We ran PET-OMAD-S+D3(BJ) (machine-learned potential) on lithium zinc nitride (LiZnN) (#216) ((111) plane strained biaxially by +1.5%) and found that its atomic volume is 9.4 Å^3/atom. Experimentally, unstrained LiZnN (F-43m) has a volume of 9.67 Å³/atom (diffraction). When B11 CuTi ((110) plane strained biaxially by -2.4%) is calculated with DFT-PBE, the atomic volume is 14.0 Å^3/atom. In experiments on unstrained CuTi (P4/nmm), the volume is 14.22 Å³/atom (diffraction). We ran PET-OMat-S (machine-learned potential) on zinc-blende ZnSe (F-43m) (at 1 GPa) and found that its atomic volume is 23.2 Å^3/atom. Measurements on ZnSe (F-43m) at ambient pressure find a volume of 22.55 Å³/atom (diffraction). When diplatinum silicide (Pt$_{2}$Si) (#139) (+2.25% uniaxial strain parallel to [100]) is calculated with vdW-DF-C09, the atomic volume is 15.6 Å^3/atom. In experiments on unstrained Pt2Si (I4/mmm), the volume is 15.49 Å³/atom (diffraction). When BaHg$_{3}$Sr$_{2}$ (#164) is calculated with DFT (LDA), the atomic volume is 30.0 Å^3/atom. When ordered Sn$_{0.875}$Ge$_{0.125}$ (#215) is calculated with DFT-PBEsol, the atomic volume is 33.3 Å^3/atom. We ran CHGNet 0.3.0 (machine-learned potential) on CoO$_{2}$Pt (#166) ((0001) plane strained biaxially by +3%) and found that its atomic volume is 11.1 Å^3/atom. We ran DFT-PBEsol on scheelite-type strontium molybdate (#88) and found that its atomic volume is 14.4 Å^3/atom. Experimentally, SrMoO4 (I41/a) has a volume of 14.59 Å³/atom (diffraction). When AlC$_{2}$Zr (#166) is calculated with SevenNet-0 (machine-learned potential), the atomic volume is 11.5 Å^3/atom. We ran RPBE on Al$_{2}$RhRu (#123) and found that its atomic volume is 13.7 Å^3/atom. We ran SevenNet-0 (machine-learned potential) on HgNa$_{2}$O$_{2}$ (#139) and found that its atomic volume is 16.2 Å^3/atom. In the lab, it shows a volume of 15.58 Å³/atom (diffraction). When body-centered cubic niobium metal (at 6 GPa) is calculated with DFT-PBE, the atomic volume is 17.8 Å^3/atom. When Nb (Im-3m) at ambient pressure is measured, the volume is 18.56 Å³/atom (diffraction).